[DFT (PBEsol)] GdCu6O8I [Fm-3m], temperature: 300 (remark: without scattering by electrons or spins; metallic, and in good metals electrons carry most of the heat; the lattice part leaves out scattering by electrons, so may be too high): lattice thermal conductivity along the most conductive direction at 300 K from the Boltzmann transport equation with PBEsol = 11.22 W/m-K, average lattice thermal conductivity of the isotopically pure crystal at 300 K (BTE, PBEsol) = 11.43 W/m-K, a-axis lattice thermal conductivity at 300 K (BTE, PBEsol) = 11.22 W/m-K, κL along b at 300 K (BTE, PBEsol) = 11.22 W/m-K, PBEsol phonon thermal conductivity in the c direction at 300 K from the Boltzmann transport equation = 11.22 W/m-K
[DFT (PBEsol)] chalcopyrite silver aluminum telluride, temperature: 300: lattice thermal conductivity along the most conductive direction at 300 K from the Boltzmann transport equation with PBEsol = 2.22 W/m-K, average lattice thermal conductivity of the isotopically pure crystal at 300 K (BTE, PBEsol) = 2.17 W/m-K, τ_4ph⁻¹/τ_tot⁻¹ of heat-carrying modes (300 K, BTE, PBEsol) = 25.0 %, mean free path at which the normalised cumulative κph reaches 0.5 at 300 K in PBEsol BTE calculations = 87.1 nm, a-axis lattice thermal conductivity at 300 K (BTE, PBEsol) = 2.22 W/m-K, κL along b at 300 K (BTE, PBEsol) = 2.22 W/m-K
[DFT (PBEsol)] MgSnP2 [I-42d], temperature: 300: lattice thermal conductivity along the most conductive direction at 300 K from the Boltzmann transport equation with PBEsol = 15.69 W/m-K, average lattice thermal conductivity of the isotopically pure crystal at 300 K (BTE, PBEsol) = 15.21 W/m-K, τ_4ph⁻¹/τ_tot⁻¹ of heat-carrying modes (300 K, BTE, PBEsol) = 10.3 %, mean free path at which the normalised cumulative κph reaches 0.5 at 300 K in PBEsol BTE calculations = 216.3 nm, a-axis lattice thermal conductivity at 300 K (BTE, PBEsol) = 14.05 W/m-K, κL along b at 300 K (BTE, PBEsol) = 14.05 W/m-K
[DFT (PBEsol)] Hg2CdTe3 [Cc], temperature: 300 (remark: without scattering by electrons): lattice thermal conductivity along the most conductive direction at 300 K from the Boltzmann transport equation with PBEsol = 1.24 W/m-K, average lattice thermal conductivity of the isotopically pure crystal at 300 K (BTE, PBEsol) = 1.18 W/m-K, a-axis lattice thermal conductivity at 300 K (BTE, PBEsol) = 1.19 W/m-K, κL along b at 300 K (BTE, PBEsol) = 1.14 W/m-K, PBEsol phonon thermal conductivity in the c direction at 300 K from the Boltzmann transport equation = 1.19 W/m-K
[DFT (PBEsol)] Ga2TeSe2 [I41md], temperature: 300: lattice thermal conductivity along the most conductive direction at 300 K from the Boltzmann transport equation with PBEsol = 1.68 W/m-K, average lattice thermal conductivity of the isotopically pure crystal at 300 K (BTE, PBEsol) = 1.63 W/m-K, τ_4ph⁻¹/τ_tot⁻¹ of heat-carrying modes (300 K, BTE, PBEsol) = 20.5 %, mean free path at which the normalised cumulative κph reaches 0.5 at 300 K in PBEsol BTE calculations = 74.1 nm, a-axis lattice thermal conductivity at 300 K (BTE, PBEsol) = 1.68 W/m-K, κL along b at 300 K (BTE, PBEsol) = 1.68 W/m-K
[DFT (PBEsol)] MgZnS2 [P-4m2], temperature: 300: lattice thermal conductivity along the most conductive direction at 300 K from the Boltzmann transport equation with PBEsol = 17.67 W/m-K, average lattice thermal conductivity of the isotopically pure crystal at 300 K (BTE, PBEsol) = 17.48 W/m-K, τ_4ph⁻¹/τ_tot⁻¹ of heat-carrying modes (300 K, BTE, PBEsol) = 11.1 %, mean free path at which the normalised cumulative κph reaches 0.5 at 300 K in PBEsol BTE calculations = 129.6 nm, a-axis lattice thermal conductivity at 300 K (BTE, PBEsol) = 17.67 W/m-K, κL along b at 300 K (BTE, PBEsol) = 17.67 W/m-K
[DFT (PBEsol)] YCrB4 [Pbam], temperature: 300 (remark: without scattering by spins): lattice thermal conductivity along the most conductive direction at 300 K from the Boltzmann transport equation with PBEsol = 59.28 W/m-K, average lattice thermal conductivity of the isotopically pure crystal at 300 K (BTE, PBEsol) = 58.87 W/m-K, a-axis lattice thermal conductivity at 300 K (BTE, PBEsol) = 57.87 W/m-K, κL along b at 300 K (BTE, PBEsol) = 53.88 W/m-K, PBEsol phonon thermal conductivity in the c direction at 300 K from the Boltzmann transport equation = 59.28 W/m-K
[DFT (PBEsol)] cubic mercury telluride [F-43m], temperature: 300 (remark: without scattering by electrons): lattice thermal conductivity along the most conductive direction at 300 K from the Boltzmann transport equation with PBEsol = 1.89 W/m-K, average lattice thermal conductivity of the isotopically pure crystal at 300 K (BTE, PBEsol) = 1.90 W/m-K, a-axis lattice thermal conductivity at 300 K (BTE, PBEsol) = 1.89 W/m-K, κL along b at 300 K (BTE, PBEsol) = 1.89 W/m-K, PBEsol phonon thermal conductivity in the c direction at 300 K from the Boltzmann transport equation = 1.89 W/m-K; vs measured: thermal conductivity = 2 W/(m K) (sphalerite, 300 K)
[DFT (PBEsol)] CdAlSbS [Pmn21], temperature: 300: lattice thermal conductivity along the most conductive direction at 300 K from the Boltzmann transport equation with PBEsol = 8.97 W/m-K, average lattice thermal conductivity of the isotopically pure crystal at 300 K (BTE, PBEsol) = 7.82 W/m-K, τ_4ph⁻¹/τ_tot⁻¹ of heat-carrying modes (300 K, BTE, PBEsol) = 16.7 %, mean free path at which the normalised cumulative κph reaches 0.5 at 300 K in PBEsol BTE calculations = 268.1 nm, a-axis lattice thermal conductivity at 300 K (BTE, PBEsol) = 8.97 W/m-K, κL along b at 300 K (BTE, PBEsol) = 6.56 W/m-K
[DFT (PBEsol)] lead hexaselenohypodiphosphate [P21/c], temperature: 300: lattice thermal conductivity along the most conductive direction at 300 K from the Boltzmann transport equation with PBEsol = 0.48 W/m-K, average lattice thermal conductivity of the isotopically pure crystal at 300 K (BTE, PBEsol) = 0.42 W/m-K, τ_4ph⁻¹/τ_tot⁻¹ of heat-carrying modes (300 K, BTE, PBEsol) = 17.0 %, mean free path at which the normalised cumulative κph reaches 0.5 at 300 K in PBEsol BTE calculations = 17.3 nm, a-axis lattice thermal conductivity at 300 K (BTE, PBEsol) = 0.41 W/m-K, κL along b at 300 K (BTE, PBEsol) = 0.37 W/m-K
[DFT (PBEsol)] Cu2GaAlTe4 [I-4], temperature: 300: lattice thermal conductivity along the most conductive direction at 300 K from the Boltzmann transport equation with PBEsol = 12.21 W/m-K, average lattice thermal conductivity of the isotopically pure crystal at 300 K (BTE, PBEsol) = 12.41 W/m-K, τ_4ph⁻¹/τ_tot⁻¹ of heat-carrying modes (300 K, BTE, PBEsol) = 17.0 %, mean free path at which the normalised cumulative κph reaches 0.5 at 300 K in PBEsol BTE calculations = 310.9 nm, a-axis lattice thermal conductivity at 300 K (BTE, PBEsol) = 12.21 W/m-K, κL along b at 300 K (BTE, PBEsol) = 12.21 W/m-K
[DFT (PBEsol)] AgMg2GaSe4 [I-42m], temperature: 300: lattice thermal conductivity along the most conductive direction at 300 K from the Boltzmann transport equation with PBEsol = 2.35 W/m-K, average lattice thermal conductivity of the isotopically pure crystal at 300 K (BTE, PBEsol) = 2.32 W/m-K, τ_4ph⁻¹/τ_tot⁻¹ of heat-carrying modes (300 K, BTE, PBEsol) = 24.0 %, mean free path at which the normalised cumulative κph reaches 0.5 at 300 K in PBEsol BTE calculations = 57.3 nm, a-axis lattice thermal conductivity at 300 K (BTE, PBEsol) = 2.35 W/m-K, κL along b at 300 K (BTE, PBEsol) = 2.35 W/m-K
[DFT (PBEsol)] NiAsO3 [P21/c], temperature: 300 (remark: without scattering by spins): lattice thermal conductivity along the most conductive direction at 300 K from the Boltzmann transport equation with PBEsol = 2.00 W/m-K, average lattice thermal conductivity of the isotopically pure crystal at 300 K (BTE, PBEsol) = 1.72 W/m-K, a-axis lattice thermal conductivity at 300 K (BTE, PBEsol) = 1.76 W/m-K, κL along b at 300 K (BTE, PBEsol) = 1.45 W/m-K, PBEsol phonon thermal conductivity in the c direction at 300 K from the Boltzmann transport equation = 2.00 W/m-K
[DFT (PBEsol)] CdWN2 [P63/mmc], temperature: 300, grain: 50 (remark: without scattering by electrons; metallic, and in good metals electrons carry most of the heat; the lattice part leaves out scattering by electrons, so may be too high): lattice thermal conductivity along the most conductive direction at 300 K from the Boltzmann transport equation with PBEsol = 64.50 W/m-K, average lattice thermal conductivity of the isotopically pure crystal at 300 K (BTE, PBEsol) = 55.75 W/m-K, a-axis lattice thermal conductivity at 300 K (BTE, PBEsol) = 64.50 W/m-K, κL along b at 300 K (BTE, PBEsol) = 64.50 W/m-K, PBEsol phonon thermal conductivity in the c direction at 300 K from the Boltzmann transport equation = 24.38 W/m-K
[DFT (PBEsol)] KAlTe2 [I4/mcm], temperature: 300, grain: 20: lattice thermal conductivity along the most conductive direction at 300 K from the Boltzmann transport equation with PBEsol = 3.63 W/m-K, average lattice thermal conductivity of the isotopically pure crystal at 300 K (BTE, PBEsol) = 1.85 W/m-K, τ_4ph⁻¹/τ_tot⁻¹ of heat-carrying modes (300 K, BTE, PBEsol) = 20.5 %, mean free path at which the normalised cumulative κph reaches 0.5 at 300 K in PBEsol BTE calculations = 10.4 nm, a-axis lattice thermal conductivity at 300 K (BTE, PBEsol) = 0.92 W/m-K, κL along b at 300 K (BTE, PBEsol) = 0.92 W/m-K
[DFT (PBEsol)] Na2ZnS2 [Ibam], temperature: 300, grain: 20: lattice thermal conductivity along the most conductive direction at 300 K from the Boltzmann transport equation with PBEsol = 1.53 W/m-K, average lattice thermal conductivity of the isotopically pure crystal at 300 K (BTE, PBEsol) = 1.22 W/m-K, τ_4ph⁻¹/τ_tot⁻¹ of heat-carrying modes (300 K, BTE, PBEsol) = 23.0 %, mean free path at which the normalised cumulative κph reaches 0.5 at 300 K in PBEsol BTE calculations = 8.9 nm, a-axis lattice thermal conductivity at 300 K (BTE, PBEsol) = 1.53 W/m-K, κL along b at 300 K (BTE, PBEsol) = 1.05 W/m-K
[DFT (PBEsol)] beryllium chromite [Pnma], temperature: 300 (remark: without scattering by spins): lattice thermal conductivity along the most conductive direction at 300 K from the Boltzmann transport equation with PBEsol = 39.01 W/m-K, average lattice thermal conductivity of the isotopically pure crystal at 300 K (BTE, PBEsol) = 34.70 W/m-K, a-axis lattice thermal conductivity at 300 K (BTE, PBEsol) = 32.32 W/m-K, κL along b at 300 K (BTE, PBEsol) = 31.42 W/m-K, PBEsol phonon thermal conductivity in the c direction at 300 K from the Boltzmann transport equation = 39.01 W/m-K
[DFT (PBEsol)] Ag2AlBS4 [I-4], temperature: 300: lattice thermal conductivity along the most conductive direction at 300 K from the Boltzmann transport equation with PBEsol = 1.32 W/m-K, average lattice thermal conductivity of the isotopically pure crystal at 300 K (BTE, PBEsol) = 1.27 W/m-K, τ_4ph⁻¹/τ_tot⁻¹ of heat-carrying modes (300 K, BTE, PBEsol) = 29.1 %, mean free path at which the normalised cumulative κph reaches 0.5 at 300 K in PBEsol BTE calculations = 6.0 nm, a-axis lattice thermal conductivity at 300 K (BTE, PBEsol) = 1.32 W/m-K, κL along b at 300 K (BTE, PBEsol) = 1.32 W/m-K
[DFT (PBEsol)] GaSiO3 [P-31m], temperature: 300: lattice thermal conductivity along the most conductive direction at 300 K from the Boltzmann transport equation with PBEsol = 45.15 W/m-K, average lattice thermal conductivity of the isotopically pure crystal at 300 K (BTE, PBEsol) = 39.54 W/m-K, τ_4ph⁻¹/τ_tot⁻¹ of heat-carrying modes (300 K, BTE, PBEsol) = 3.0 %, mean free path at which the normalised cumulative κph reaches 0.5 at 300 K in PBEsol BTE calculations = 272.9 nm, a-axis lattice thermal conductivity at 300 K (BTE, PBEsol) = 45.15 W/m-K, κL along b at 300 K (BTE, PBEsol) = 45.15 W/m-K
[DFT (PBEsol)] holmium oxyfluoride [R-3m], temperature: 300: lattice thermal conductivity along the most conductive direction at 300 K from the Boltzmann transport equation with PBEsol = 6.79 W/m-K, average lattice thermal conductivity of the isotopically pure crystal at 300 K (BTE, PBEsol) = 6.01 W/m-K, τ_4ph⁻¹/τ_tot⁻¹ of heat-carrying modes (300 K, BTE, PBEsol) = 6.0 %, mean free path at which the normalised cumulative κph reaches 0.5 at 300 K in PBEsol BTE calculations = 21.5 nm, a-axis lattice thermal conductivity at 300 K (BTE, PBEsol) = 6.79 W/m-K, κL along b at 300 K (BTE, PBEsol) = 6.79 W/m-K
[DFT (PBEsol)] Sc3InS6 [R3], temperature: 300: lattice thermal conductivity along the most conductive direction at 300 K from the Boltzmann transport equation with PBEsol = 2.90 W/m-K, average lattice thermal conductivity of the isotopically pure crystal at 300 K (BTE, PBEsol) = 2.59 W/m-K, τ_4ph⁻¹/τ_tot⁻¹ of heat-carrying modes (300 K, BTE, PBEsol) = 7.6 %, mean free path at which the normalised cumulative κph reaches 0.5 at 300 K in PBEsol BTE calculations = 40.8 nm, a-axis lattice thermal conductivity at 300 K (BTE, PBEsol) = 2.42 W/m-K, κL along b at 300 K (BTE, PBEsol) = 2.42 W/m-K
[DFT (PBEsol)] Cu2AlBS4 [I-4], temperature: 300: lattice thermal conductivity along the most conductive direction at 300 K from the Boltzmann transport equation with PBEsol = 7.95 W/m-K, average lattice thermal conductivity of the isotopically pure crystal at 300 K (BTE, PBEsol) = 7.72 W/m-K, τ_4ph⁻¹/τ_tot⁻¹ of heat-carrying modes (300 K, BTE, PBEsol) = 9.1 %, mean free path at which the normalised cumulative κph reaches 0.5 at 300 K in PBEsol BTE calculations = 169.0 nm, a-axis lattice thermal conductivity at 300 K (BTE, PBEsol) = 7.52 W/m-K, κL along b at 300 K (BTE, PBEsol) = 7.52 W/m-K
[DFT (PBEsol)] epsilon-iron monosilicide, temperature: 300: lattice thermal conductivity along the most conductive direction at 300 K from the Boltzmann transport equation with PBEsol = 23.44 W/m-K, average lattice thermal conductivity of the isotopically pure crystal at 300 K (BTE, PBEsol) = 23.99 W/m-K, τ_4ph⁻¹/τ_tot⁻¹ of heat-carrying modes (300 K, BTE, PBEsol) = 3.4 %, mean free path at which the normalised cumulative κph reaches 0.5 at 300 K in PBEsol BTE calculations = 36.7 nm, a-axis lattice thermal conductivity at 300 K (BTE, PBEsol) = 23.44 W/m-K, κL along b at 300 K (BTE, PBEsol) = 23.44 W/m-K; vs measured: thermal conductivity = 10.1 W/(m K) (293 K)
[DFT (PBEsol)] BaIn2Sb4 [Pnma], temperature: 300: lattice thermal conductivity along the most conductive direction at 300 K from the Boltzmann transport equation with PBEsol = 1.32 W/m-K, average lattice thermal conductivity of the isotopically pure crystal at 300 K (BTE, PBEsol) = 0.90 W/m-K, τ_4ph⁻¹/τ_tot⁻¹ of heat-carrying modes (300 K, BTE, PBEsol) = 9.2 %, mean free path at which the normalised cumulative κph reaches 0.5 at 300 K in PBEsol BTE calculations = 25.7 nm, a-axis lattice thermal conductivity at 300 K (BTE, PBEsol) = 0.77 W/m-K, κL along b at 300 K (BTE, PBEsol) = 1.32 W/m-K; vs measured: thermal conductivity = 1.7 W/(m K) (polycrystal, 298 K, ingot sample, total, approximate)
[DFT (PBEsol)] Fe2VAl [Fm-3m], temperature: 300 (remark: without scattering by electrons): lattice thermal conductivity along the most conductive direction at 300 K from the Boltzmann transport equation with PBEsol = 68.74 W/m-K, average lattice thermal conductivity of the isotopically pure crystal at 300 K (BTE, PBEsol) = 73.06 W/m-K, a-axis lattice thermal conductivity at 300 K (BTE, PBEsol) = 68.74 W/m-K, κL along b at 300 K (BTE, PBEsol) = 68.74 W/m-K, PBEsol phonon thermal conductivity in the c direction at 300 K from the Boltzmann transport equation = 68.74 W/m-K; vs measured: thermal conductivity = 26 W/(m K) (polycrystal, 300 K, less the electrons' part, laser flash and 3-omega), thermal conductivity = 27 W/(m K) (Heusler, 300 K)
[DFT (PBEsol)] Sr2CaUO6 [P21/c], temperature: 300: lattice thermal conductivity along the most conductive direction at 300 K from the Boltzmann transport equation with PBEsol = 2.92 W/m-K, average lattice thermal conductivity of the isotopically pure crystal at 300 K (BTE, PBEsol) = 2.66 W/m-K, τ_4ph⁻¹/τ_tot⁻¹ of heat-carrying modes (300 K, BTE, PBEsol) = 14.2 %, mean free path at which the normalised cumulative κph reaches 0.5 at 300 K in PBEsol BTE calculations = 37.5 nm, a-axis lattice thermal conductivity at 300 K (BTE, PBEsol) = 2.87 W/m-K, κL along b at 300 K (BTE, PBEsol) = 2.47 W/m-K
[DFT (PBEsol)] SrAl2O4 [P21], temperature: 300: lattice thermal conductivity along the most conductive direction at 300 K from the Boltzmann transport equation with PBEsol = 2.63 W/m-K, average lattice thermal conductivity of the isotopically pure crystal at 300 K (BTE, PBEsol) = 2.46 W/m-K, τ_4ph⁻¹/τ_tot⁻¹ of heat-carrying modes (300 K, BTE, PBEsol) = 9.7 %, mean free path at which the normalised cumulative κph reaches 0.5 at 300 K in PBEsol BTE calculations = 30.3 nm, a-axis lattice thermal conductivity at 300 K (BTE, PBEsol) = 2.55 W/m-K, κL along b at 300 K (BTE, PBEsol) = 2.24 W/m-K
[DFT (PBEsol)] GaAl2N3 [Cm], temperature: 300: lattice thermal conductivity along the most conductive direction at 300 K from the Boltzmann transport equation with PBEsol = 143.76 W/m-K, average lattice thermal conductivity of the isotopically pure crystal at 300 K (BTE, PBEsol) = 122.36 W/m-K, τ_4ph⁻¹/τ_tot⁻¹ of heat-carrying modes (300 K, BTE, PBEsol) = 2.3 %, mean free path at which the normalised cumulative κph reaches 0.5 at 300 K in PBEsol BTE calculations = 530.8 nm, a-axis lattice thermal conductivity at 300 K (BTE, PBEsol) = 99.28 W/m-K, κL along b at 300 K (BTE, PBEsol) = 143.76 W/m-K
[DFT (PBEsol)] RbGdCdTe3 [Cmcm], temperature: 300 (remark: without scattering by spins): lattice thermal conductivity along the most conductive direction at 300 K from the Boltzmann transport equation with PBEsol = 1.09 W/m-K, average lattice thermal conductivity of the isotopically pure crystal at 300 K (BTE, PBEsol) = 0.67 W/m-K, a-axis lattice thermal conductivity at 300 K (BTE, PBEsol) = 1.09 W/m-K, κL along b at 300 K (BTE, PBEsol) = 0.24 W/m-K, PBEsol phonon thermal conductivity in the c direction at 300 K from the Boltzmann transport equation = 0.67 W/m-K
[DFT (PBEsol)] ScAlCO [R-3m], temperature: 300, grain: 20: lattice thermal conductivity along the most conductive direction at 300 K from the Boltzmann transport equation with PBEsol = 14.98 W/m-K, average lattice thermal conductivity of the isotopically pure crystal at 300 K (BTE, PBEsol) = 14.91 W/m-K, τ_4ph⁻¹/τ_tot⁻¹ of heat-carrying modes (300 K, BTE, PBEsol) = 6.1 %, mean free path at which the normalised cumulative κph reaches 0.5 at 300 K in PBEsol BTE calculations = 97.2 nm, a-axis lattice thermal conductivity at 300 K (BTE, PBEsol) = 14.98 W/m-K, κL along b at 300 K (BTE, PBEsol) = 14.98 W/m-K
[DFT (PBEsol)] Hf3SnO8 [P2], temperature: 300, grain: 20: lattice thermal conductivity along the most conductive direction at 300 K from the Boltzmann transport equation with PBEsol = 10.85 W/m-K, average lattice thermal conductivity of the isotopically pure crystal at 300 K (BTE, PBEsol) = 9.24 W/m-K, τ_4ph⁻¹/τ_tot⁻¹ of heat-carrying modes (300 K, BTE, PBEsol) = 3.1 %, mean free path at which the normalised cumulative κph reaches 0.5 at 300 K in PBEsol BTE calculations = 45.7 nm, a-axis lattice thermal conductivity at 300 K (BTE, PBEsol) = 10.82 W/m-K, κL along b at 300 K (BTE, PBEsol) = 6.69 W/m-K
[DFT (PBEsol)] ferroelectric lithium tantalate [R3c], temperature: 300: lattice thermal conductivity along the most conductive direction at 300 K from the Boltzmann transport equation with PBEsol = 7.11 W/m-K, average lattice thermal conductivity of the isotopically pure crystal at 300 K (BTE, PBEsol) = 5.86 W/m-K, τ_4ph⁻¹/τ_tot⁻¹ of heat-carrying modes (300 K, BTE, PBEsol) = 8.0 %, mean free path at which the normalised cumulative κph reaches 0.5 at 300 K in PBEsol BTE calculations = 16.9 nm, a-axis lattice thermal conductivity at 300 K (BTE, PBEsol) = 5.22 W/m-K, κL along b at 300 K (BTE, PBEsol) = 5.22 W/m-K; vs measured: thermal conductivity = 4.2 W/(m K) (single crystal)